Calculated properties

With DFT-PBEsol, we obtain for cubic Cs2CdPbBr6 in Fm-3m, No. 225 (-1% biaxial strain parallel to (001)) a volume of 36 Å³/atom.

With DFT-PBEsol, we obtain for rhombohedral Ag2HfMoO6 in R-3, No. 148 an electron effective mass of 0.47 m₀.

Calculations on rhombohedral Mg2Ni3P in R-3m, No. 166 with DFT-PBE yield a volume of 13 Å³/atom.

Calculations on monoclinic TiSnS4 in Pc, No. 7 with SevenNet-l3i5 (machine-learned potential) yield an E_f of -0.6 eV/atom.

With Stillinger-Weber (force field), we obtain for monoclinic Zn2SeTe in P2, No. 3 (+1.2% biaxial strain parallel to (100)) (remark: doubtful: it relaxed to a cell whose proportions differ from the given one's by over 8%) an E(ε) − E(0) of 2.644 meV atom⁻¹ and a mean in-plane stress σ∥ (positive = tensile) of 1.432 GPa.

Calculations on orthorhombic ReFePtNi in Pmmm, No. 47 with rSCAN (remark: not the ground state; doubtful: it includes the strain energy of another functional's geometry) yield an E_f of 0.1 eV/atom.

Calculations on hexagonal Nb3AlC2 in P6_3/mmc, No. 194 with r2SCAN+rVV10 yield an electronic density of states near the Fermi level (within about 0.4 eV) of 0.267 states/eV per atom.

Calculations on hexagonal HfZrN2 in P-6m2, No. 187 (-1.5% biaxial strain parallel to (0001)) with DFT-PBE yield a volume of 12 Å³/atom.

With GW (G0W0 from PBEsol), we obtain for MgTe in Fm-3m (+2% uniaxial strain along [111], other dimensions held) a theoretical lowest direct band-gap energy E_dir of 3.041 eV. Measurements on unstrained MgTe (F-43m) find a band gap of 3.67 eV (2 K).

With DFT-PBE, we obtain for cubic LiMgAuSn in F-43m, No. 216 a softest optical mode frequency at q = 0 (negative if unstable) of 106.7 1/cm.

Calculations on SnGe2Si3N8 in Pm with DFT-PBEsol yield a compression modulus of 154 GPa.

With DFT-PBE, we obtain for Al2NP in R3m (-1.5% biaxial strain in the (0001) plane) a volume of 15 Å³/atom.

With DFT-r2SCAN, we obtain for In2GaP2Sb in P3m1 (remark: doubtful: it includes the strain energy of another functional's geometry) an E_f of -0.2 eV/atom.

With PET-OMat-S (machine-learned potential), we obtain for a free-standing 2D crystal of Fe2AsCl (+1.6% uniaxial strain along the shortest lattice vector) an E(ε) − E(0) of 0.026 meV atom⁻¹ and a uniaxial stress (tension positive) of 0.044 N/m.

With DFT-PBEsol, we obtain for Pt2BeGa in Fm-3m a volume of 13 Å³/atom.

Calculations on hexagonal Nb6PbGe in P-6m2, No. 187 with TPSS (remark: doubtful: it includes the strain energy of another functional's geometry) yield an E_f of 0.0 eV/atom.